Simulation summary

The (0001) face of In3Te2 (R-3m, No. 166) was studied in r²SCAN, where its surface energy equals 0.24 J/m².

Within r²SCAN, Y2MgN (P63/mmc) is found to have a formation energy of -0.92 eV per atom.

Within r2SCAN+rVV10, wurtz-stannite Ag2CdS4Si is found to have a formation energy of -0.56 eV per atom.

Within r²SCAN, GeSrZn (P-6m2, No. 187) is found to have a formation energy of -0.60 eV per atom.

rocksalt lead monoselenide was studied in HSE, where its theoretical least direct gap equals 0.79 eV and its theoretical band gap with spin-orbit coupling equals 0.22 eV. Measurements on it find a smallest direct gap of 0.29 eV (rocksalt, 300 K, direct) and a band gap of 0.26 eV (295 K, optical absorption edge).

Ca4O10Zr3 (Pbca, No. 61) was studied in HSE, where its theoretical least direct gap equals 5.76 eV, its density equals 4.37 g/cm³ and its energy above competing phases equals 14 meV/atom.

Within HSE, HfMo2O6 (P42/mnm, No. 136) is found to have a theoretical band gap of 0.00 eV.

Within r²SCAN, Ni3Si2Zn (P1, No. 1) is found to have a bulk modulus of 191 GPa.